DFT results

DFT-r2SCAN predicts that the (10-11) surface of Fe3Ni13 (P-6m2) has a surface energy of 2.41 J/m2. r2SCAN+U+rVV10 gives Li4Fe3GaO8 (No. 115) a bulk modulus of 145 GPa. DFT-r2SCAN predicts that Cu6SnGe (No. 25) has a net magnetic moment of 0.00 μB/atom. DFT-r2SCAN gives an isolated Rh solute atom in Hf3GaC2 (No. 194) a heat of solution of Rh of -0.07 eV, a heat of solution of Rh at saturation of 1.41 eV and a change of volume by one atom of Rh of -2.7 Å³. DFT-r2SCAN gives Zr16SnSi7 (No. 97) a density of 6.19 g/cm³, an energy above competing phases of 23 meV/atom, a cohesive energy of 6.07 eV/atom and a states at Fermi level of 0.46 per eV per atom. r2SCAN+rVV10 gives Ag2SiF6 (No. 12) a bulk modulus of 37 GPa. DFT-r2SCAN predicts that the (10-10) surface of InTa7O19 (P-6c2) has a surface energy of 1.17 J/m2. DFT-r2SCAN gives the (103) FeCo2 surface (No. 139) a surface energy of 2.60 J/m2. r2SCAN+rVV10 gives interstitial H in HgCdTe2 (P-4m2) a volume that one added H atom takes up of 25.3 Å³ and a change of the cell's net moment with one H atom added of 0.00 μB. a calculation of effective masses (r2SCAN on HSE06's structure, without spin-orbit coupling) gives K3CuS2 (No. 167) a distance from the electrons' edge to the other spin's of 0.00 eV, an electrons' distance to the next band at their edge of 1.03 eV, a holes' least distance to the next band, among the states near their edge of 0.00 eV, a hole mass in the lightest direction of 5.99 mₑ, a hole mass in the heaviest direction of 34.83 mₑ and a distance from the holes' edge to the other spin's of 0.00 eV. r2SCAN+U gives 4H-BaMnO3 (No. 194) a largest atomic moment of 2.56 μB, a magnetisation of 0.00 T and a lead of parallel spins over the best other order of -56 meV per magnetic atom. Experiment gives BaMnO3 (P63cm) an ordered moment of 1.31 μB (for Mn, at 1.7 K, by neutron diffraction, on a powder). DFT-r2SCAN predicts that Be26FeSe27 (F-43m) has a volume of 17.4 Å³/atom. r2SCAN+rVV10 gives Pr4EuN5 (No. 166) a formation energy of -1.49 eV/atom. DFT-r2SCAN predicts that TcCo5Ga2 (No. 139) has a volume of 11.9 Å³/atom. DFT-r2SCAN gives MgPt2Ge (No. 194) a mean energy of a set of vacancies of 1.19 eV. r2SCAN+U gives Ni5O8 (No. 12) a volume of 9.5 Å³/atom.